Calculations on the (100) surface of WPt4Cu3 [I4/mmm, No. 139] (7.8 Å thick layer) with HSE06 yield a work function of 5.04 eV. Calculations on cubic perovskite strontium ferrate(IV) [Pm-3m, No. 221] with LDA yield a magnetic moment of 0.69 μB/atom. In the lab, it shows a saturation moment per atom of 0.7 μB (in a saturating field, 4 K, pulsed-field magnetization along [111]).